Computed values

Experiment gives CuInS0.5Se1.5 (alloy, I-42d) a band gap of 1.0 eV (film, spray pyrolysis). Cu₂In₂Se₃S (space group C2) was studied in HSE, where its computed direct gap E_g^dir equals 0.91 eV.

Within r²SCAN, Ba₃Se₂O₉ (space group P6₃/mmc) is found to have a formation energy of -1.9 eV atom⁻¹.

Ti₆VO₁₂ (space group R3̄) was studied in r²SCAN, where its cell volume per atom equals 10 Å3/atom.

In the lab, BaNd2CoO5 (Immm) shows a volume of 14.87 Å³/atom (diffraction). Within r²SCAN, BaNd₂CoO₅ (space group Immm) is found to have a cell volume per atom of 15 Å3/atom.

Within G0W0@r2SCAN, before the exciton, Ag2HgGeSe3S (space group Cm) is found to have a computed G0W0 band gap without excitonic effects of 0.74 eV.

ScPt₂Cu (space group P4/mmm) was studied in r²SCAN, where its bulk modulus equals 186 GPa.

Within the study of adsorption in HSE06+D4 (starting from r2SCAN's structures), the Rh₃CuZn₄(100) surface (space group I4/mmm) is found to have a CO adsorption energy (HSE06+D4) of -2.26 eV.

A (331) slab of damiaoite (PtIn₂) was studied in r2SCAN+rVV10, where its E_vac − E_F equals 4.4 eV.

Within r2SCAN+U, Mn₅Si₃O₁₂ (space group I4₁/a) is found to have a computed direct gap E_g^dir of 1.29 eV.

Within r²SCAN, the Zr₅Ge₃(0001) surface (space group P6₃/mcm) (remark: on the ZrGe side of (0001), next to Zr) is found to have an activation barrier E_a for H₂(ads) dissociation calculated with the r2SCAN functional of 0.11 eV and a r2SCAN transition-state energy for H₂ dissociation of -0.21 eV.

Within r2SCAN+U, SrMg₁₄FeSi₈O₃₂ (space group P1̄) (remark: the magnetic order is undecided) is found to have a site magnetic moment (max.) of 3.50 μ_B, a net magnetization of 0.08 T and an E(lowest non-FM order) − E(FM) of 0.0 meV per magnetic atom.

Within r²SCAN, Sc₁₅IrMo₈O₄₈ (space group Fmm2) is found to have a computed E_g of 1.0 eV.

Within r²SCAN, the V₂₀PdSi₄C₇(001) surface (space group Cmm2) is found to have a surface energy σ of 2.4 J/m^2.

Within the study of adsorption in HSE06+D4 (starting from r2SCAN+rVV10's structures), the Sr₃AlSb₃(010) surface (space group Cmce) (slab: large) (remark: at this coverage) is found to have a hydrogen adsorption energy E_ads at the HSE06-D4 level of -1.09 eV.

Within r²SCAN, Mn2NbS6 (space group C2/m) (remark: the magnetic order is undecided) is found to have a site magnetic moment (max.) of 2.80 μ_B, a net magnetization of 0.34 T, an abs(P(E_F)) of 75 % and an E(lowest non-FM order) − E(FM) of 1 meV per magnetic atom.

Within r²SCAN, the HfZrO(010) surface (space group P2₁/c) is found to have an E_vac − E_F of 4.1 eV.

WZnAl₂ (space group P4/nmm) was studied in GGA-PBEsol, where its bulk modulus equals 157 GPa.

Within r2SCAN+rVV10, the KSrNb₂O₆(001) surface (space group P4/mmm) is found to have a surface energy σ of 1.4 J/m^2.

ScZn₂Ge (space group P4/mmm) was studied in r²SCAN, where its volumetric mass density equals 6.32 g/cc, its energy above the convex hull of competing phases equals 37 meV/atom, its crystal binding energy relative to isolated atoms equals 3.15 eV atom⁻¹ and its DOS(E_F) equals 0.26 per eV per atom.

Within the study of adsorption in HSE06 (starting from r2SCAN's structures), the PrMg₂Au₄(110) surface (space group I4/mmm) is found to have an adsorption energy E_ads of OH calculated with the HSE06 hybrid functional of -1.01 eV, a DFT-HSE06 adsorption energy of atomic oxygen of 0.05 eV and a ΔE_ads(O) − ΔE_ads(OH) (HSE06) of 1.06 eV.

Within r2SCAN+rVV10, Gd₂W₄O₁₅ (space group P2₁/c) is found to have a volumetric mass density of 6.40 g/cc, an energy above the convex hull of competing phases of 47 meV/atom and a crystal binding energy relative to isolated atoms of 6.76 eV atom⁻¹.

Zr₇RuMo₈O₃₂ (space group I4̄2m) was studied in r2SCAN+U, where its site magnetic moment (max.) equals 1.30 μ_B, its net magnetization equals 0.37 T and its E(lowest non-FM order) − E(FM) equals 1 meV per magnetic atom.

Measurements on DyVO4 (I41/amd) find a bulk modulus of 140 GPa (from the elastic constants). Within r2SCAN+rVV10, zircon-type dysprosium vanadate is found to have a bulk modulus of 151 GPa.

Within r2SCAN+U+rVV10, CrV(P₂O₇)₂ (space group P1) is found to have a bulk modulus of 70 GPa.

ScPd₂In₂ (space group P3̄m1) was studied in r²SCAN, where its computed E_g equals 0.0 eV.

Within r2SCAN+U, Bi₂MnScO₆ (space group C2/c) is found to have a shear modulus of 61 GPa and a modulus of elasticity of 151 GPa.

the La₂Ni₂Ag(151) surface (space group Cmmm) (no spin) was studied in r²SCAN, where its E_vac − E_F equals 2.8 eV.

the scheelite-type zirconium germanate(001) surface was studied in the study of adsorption in HSE06 (starting from r2SCAN's structures), where its adsorption energy E_ads of CO calculated with the HSE06 hybrid functional equals -0.20 eV.

Within HSE, Ca5Ta4O15 (space group P-3c1) is found to have a formation energy of -3.1 eV atom⁻¹.

A neutral O vacancy in BaTiGeSi2O9 (space group Ama2) was studied in r²SCAN, where its net magnetic moment of the vacancy supercell relative to the pristine supercell equals 0.00 μ_B.

Within HSE06+D3, CsRbSn₂O₃ (space group R3̄m) is found to have a cell volume per atom of 24 Å3/atom.

CaTcO₃ (space group Pnma) was studied in r²SCAN, where its site magnetic moment (max.) equals 1.53 μ_B, its net magnetization equals 0.00 T and its E(lowest non-FM order) − E(FM) equals -240 meV per magnetic atom.